Computed values

Ge$_3$Si$_{11}$ (space group #44), pressure: 3 GPa
functional: GFN1-xTB (tight binding)
volume: 21.7 Å³ per atom

HfZrSe4 (space group Pc)
functional: MACE-MPA-0+D3(BJ) (machine-learned potential)
volume: 22.1 Å³ per atom

rock-salt HgSe
functional: LDA
volume: 22.2 Å³ per atom
lab value: HgSe (F-43m): volume = 28.07 Å³/atom (diffraction)

Sn$_3$SiGe$_4$ (space group #156), -2.4% equibiaxial strain in (11$\bar{2}$0)
functional: optB88-vdW
volume: 27.4 Å³ per atom

RbLuAsI (space group #160), pressure: 4 GPa
functional: MACE-MPA-0 (machine-learned potential)
volume: 30.7 Å³ per atom

LiIn (space group #221)
functional: r2SCAN
volume: 19.1 Å³ per atom
lab value: LiIn (Fd-3m): volume = 19.53 Å³/atom (diffraction)

K$_2$ClBr (space group #166), +0.5% equibiaxial strain in (0001)
functional: r2SCAN+D3(BJ)
volume: 32.8 Å³ per atom

Ag$_2$Au$_7$Sn$_3$ (space group #156)
functional: PBEsol
volume: 18.6 Å³ per atom